Ti2NbO5 [C2/m] by r2SCAN+U -> volume 11.8 Å³ per atom
Co₂O(PO₄) [C2/c, #15] by hybrid DFT (HSE06) -> calculated band gap 2.03 eV
Ga₂Ge₃Bi₅ [Pm, #6] by r2SCAN+rVV10 -> density 7.66 g/cm³, energy above competing phases 59 meV/atom, cohesive energy 3.04 eV/atom, states at Fermi level 0.11 per eV per atom
PtSnO [R32, #155] by r2SCAN+rVV10 -> volume 17.9 Å³ per atom
HfV₂O₅ [P2₁/c, #14] by r2SCAN+U -> largest atomic moment 1.49 μB, magnetisation 0.00 T, lead of parallel spins over the best other order -9 meV per magnetic atom
Sr₂Lu₂O₅ [P3̄m1, #164] by DFT (r2SCAN) -> magnetic moment 0.00 μB per atom
La₃Ag₃Al₂ [P4/mmm, #123] by DFT (r2SCAN) -> volume 24.9 Å³ per atom
VO₂ [Pbcn, #60] by r2SCAN+U -> density 4.70 g/cm³, states at Fermi level 0.04 per eV per atom; vs experimental value: VO2 (P21/c): density 4.65 g/cm³
MnPt₂AsF₃ [P1̄, #2] by r2SCAN+rVV10 (remark: the magnetic order is undecided) -> magnetic moment 0.60 μB per atom
NbIn₅Al [Pmm2, #25] by DFT (r2SCAN) -> volume 23.6 Å³ per atom
K₄SrCr₃O₁₂ [P3̄, #147], start: r²SCAN by derived from DFT (r2SCAN) -> band gap of the r2SCAN run from which G0W0 starts 3.40 eV
ZrTi₂C [P3m1, #156] by DFT (r2SCAN) -> density 5.24 g/cm³, energy above competing phases 38 meV/atom, cohesive energy 6.19 eV/atom, states at Fermi level 0.59 per eV per atom
V₂GaSn [P6̄m2, #187] by DFT (r2SCAN) -> magnetic moment 0.15 μB per atom
Ni₂B [Fm3̄m, #225] by DFT (r2SCAN) -> bulk modulus 249 GPa; vs experimental value: Ni2B (I4/mcm): bulk modulus 236.8 GPa (powder, high-pressure X-ray diffraction)
TaSbO₅ [Cc, #9], treated as non-magnetic by r2SCAN+rVV10 -> calculated least direct gap 3.17 eV
V₃O₄ [I4/mmm, #139] by the filling of voids (the only filling that fitted) -> Li atoms taken up per formula unit 1